{"formula": "tetragonal intermetallic Ca2MgPt4Al3", "sg": "P-4m2", "case": "Zn substituting for Mg, substitution level 1/4", "xc": "r2SCAN+D3(BJ)-ATM+SOC", "substitution energy E_sub [eV]": 0.13}
{"formula": "tetragonal intermetallic YFePd6", "sg": "P4/mmm", "xc": "HSE06", "DOS within ~0.4 eV of EF [states/eV per atom]": 0.431, "spin polarisation in the vicinity of the Fermi level [%]": -26.04, "largest on-site spin moment [Bohr magnetons]": 3.903}
{"formula": "NbMnNiGa", "sg": "F-43m", "xc": "r2SCAN", "lattice constant a [angstrom]": 5.945, "density ρ [g/cm3]": 8.733, "mean distance to the closest neighbouring atom [angstrom]": 2.574, "mean separation ⟨d⟩ between gallium and its 8 closest neighbors [angstrom]": 2.574}
{"formula": "tetragonal hafnium titanium vanadium nitride (HfTi2V2N5)", "sg": "I4/mmm", "xc": "r2SCAN", "lattice constant a [angstrom]": 3.008, "c [angstrom]": 21.43}
{"formula": "CdCN2", "sg": "R-3m", "case": "Ge substituting for Cd, 1 in 16", "xc": "MACE-MPA-0+D3(BJ) (machine-learned potential)", "substitution energy E_sub [eV]": 0.30}
{"formula": "avogadrite (potassium tetrafluoroborate)", "sg": "Pnma", "case": "(001) surface, 10.5 Å thick film", "xc": "r2SCAN+rVV10", "electron affinity [eV]": 0.57}
{"formula": "tetragonal intermetallic Ta5Mo4Pt", "sg": "P4/mmm", "case": "(101) surface, 12.6 Å thick film", "xc": "PBEsol", "remark": "doubtful: the cells may differ in a second way, such as a distortion that only some of them made, so their differences needn't come from the stated change", "DOS within ~0.2 eV of EF [states/eV per atom]": 0.766}
{"formula": "paraelectric antimony sulfoiodide", "case": "neutral interstitial Sb, relative to the pure elements, supercell of 24 atoms", "xc": "vdW-DF3-opt1", "remark": "doubtful: it includes the strain energy of another functional's geometry", "defect formation enthalpy ΔHf [eV]": 2.48}
{"formula": "RbZn2BO3Br2", "sg": "R32", "case": "Ga substituting for Zn, 1 in 8", "expt.": "undoped RbZn2BO3Br2 (R32): optical gap = 5.79 eV (UV absorption edge)", "xc": "r2SCAN0", "theoretical width of the largest electronic gap close to EF [eV]": 2.906, "theoretical energy separation between the highest filled and lowest empty states [eV]": 2.504, "total magnetization of the cell [Bohr magnetons]": 1}
{"formula": "triclinic GaPOS3", "sg": "P1", "case": "Cl substituting for O, 25% Cl substitution", "xc": "HSE06", "theoretical width of the largest electronic gap close to EF [eV]": 1.379, "theoretical energy separation between the highest filled and lowest empty states [eV]": 1.379, "total magnetization of the cell [Bohr magnetons]": 1, "largest on-site spin moment [Bohr magnetons]": 0.258}
{"formula": "monoclinic InAlSc2YN5", "sg": "C2/m", "xc": "LDA", "remark": "doubtful", "hole conductivity effective mass (directional harmonic mean) [m₀]": 0.727}
{"formula": "triclinic yttrium copper tungsten oxide (YCuW2O8)", "sg": "P-1", "xc": "HSE06", "median photon energy of the optical transitions [eV]": 7.538}
{"formula": "InGeS3", "case": "Cd substituting for In in a sheet, 1 in 8", "xc": "TM", "work function φ [eV]": 6.30}
{"formula": "tetragonal titanium molybdenum nitride (Ti4MoN4)", "sg": "I4/m", "xc": "r2SCAN", "DOS within ~0.2 eV of EF [states/eV per atom]": 0.295}
{"formula": "tetragonal Sr4Sb2O", "sg": "I4mm", "xc": "r2SCAN", "formation energy from the elements [eV atom⁻¹]": -1.83}
{"formula": "trigonal intermetallic InSnBi", "sg": "P3m1", "xc": "PBEsol", "DOS within ~0.4 eV of EF [states/eV per atom]": 0.481}
{"formula": "Ca2Cu3AlGe4", "sg": "P-4m2", "case": "neutral O interstitial, 30-atom cell", "xc": "HSE06", "DOS within ~0.4 eV of EF [states/eV per atom]": 0.239}
{"formula": "RbSc5Te8", "sg": "C2/m", "expt.": "a = 21.306, b = 4.139, c = 10.22 Å (on the paper's own axes)", "xc": "r2SCAN", "lattice constant a [angstrom]": 21.53, "length of lattice vector b [angstrom]": 4.186, "c [angstrom]": 10.35, "density ρ [g/cm3]": 4.899, "mean distance to the closest neighbouring atom [angstrom]": 2.964, "conventional unit-cell parameter β [deg]": 104.5}
{"formula": "rhombohedral Al4CdP4Se", "sg": "R3m", "case": "neutral Al vacancy defect (site 4 of 4), simulation box of 40 atoms", "xc": "HISS", "theoretical energy separation between the highest filled and lowest empty states [eV]": 0.000}
{"formula": "tetragonal barium nickel tin antimonide (BaNi2SnSb)", "sg": "P4/nmm", "case": "(100) surface, 6.8 Å thick film", "xc": "r2SCAN+rVV10", "work function φ [eV]": 3.48}
{"formula": "tetragonal intermetallic Pd9CuSn2", "sg": "P4/mmm", "case": "Ag substituting for Pd (site 1 of 4), substitution level 1/18", "xc": "PBEsol", "substitution energy E_sub [eV]": 0.03}
{"formula": "cubic titanium gallium nitride (Ti3Ga2N)", "sg": "P4_132", "case": "neutral Ga vacancy defect, relative to the pure elements, supercell of 24 atoms", "xc": "HSE06", "remark": "doubtful: it includes the strain energy of another functional's geometry", "defect formation enthalpy ΔHf [eV]": 2.66}
{"formula": "BaAg2", "sg": "P6/mmm", "case": "(11-20) surface, 12.0 Å film", "xc": "r2SCAN", "DOS within ~0.2 eV of EF [states/eV per atom]": 0.357}
{"formula": "hexagonal lanthanum nickel antimonide (LaNiSb)", "sg": "P6_3/mmc", "xc": "LDA", "DOS within ~0.2 eV of EF [states/eV per atom]": 0.526}
{"formula": "tetragonal SbVO4", "sg": "I4_1md", "case": "neutral Sb vacancy defect, relative to the pure elements, supercell of 24 atoms", "xc": "r2SCAN+D3(BJ)", "defect formation enthalpy ΔHf [eV]": 4.26}
{"formula": "La4SbP2Se", "sg": "P2/m", "case": "neutral P interstitial, 32-atom cell, from the pure elements", "xc": "LDA", "remark": "doubtful: it includes the strain energy of another functional's geometry", "defect formation enthalpy ΔHf [eV]": 1.18}
{"formula": "tetragonal intermetallic Fe2PtPdNi8", "sg": "P4/mmm", "case": "neutral antisite Ni on the Pt sublattice, simulation box of 48 atoms", "xc": "BEEF-vdW", "DOS within ~0.4 eV of EF [states/eV per atom]": 1.028, "spin polarisation in the vicinity of the Fermi level [%]": -54.80, "total magnetization of the cell [Bohr magnetons]": 44.99, "largest on-site spin moment [Bohr magnetons]": 2.902}
{"formula": "LaAsO4", "sg": "I41/a", "xc": "HSE06", "theoretical width of the largest electronic gap close to EF [eV]": 6.352, "theoretical energy separation between the highest filled and lowest empty states [eV]": 6.352}
{"formula": "monoclinic GaAlGe2Se2", "sg": "P2/m", "xc": "r2SCAN+D3(BJ)", "density ρ [g/cm3]": 4.589, "mean distance to the closest neighbouring atom [angstrom]": 2.426, "lattice constant a [angstrom]": 6.683, "length of lattice vector b [angstrom]": 3.864, "c [angstrom]": 11.43, "conventional unit-cell parameter β [deg]": 101.2}
{"formula": "orthorhombic rubidium barium tantalum oxide (RbBa2TaO5)", "sg": "Immm", "xc": "MACE-MPA-0 (machine-learned potential)", "remark": "without LO-TO splitting", "highest-frequency Γ mode without LO–TO splitting [1/cm]": 625}
{"formula": "ZnNi2Se4", "sg": "I41/amd", "case": "In substituting for Zn, 1 in 4", "xc": "LDA", "DOS within ~0.4 eV of EF [states/eV per atom]": 0.624}
{"formula": "NaScAs2O7", "sg": "C2", "case": "Sn substituting for As, 16.7% Sn", "xc": "r2SCAN", "total magnetization of the cell [Bohr magnetons]": 1, "largest on-site spin moment [Bohr magnetons]": 0.744}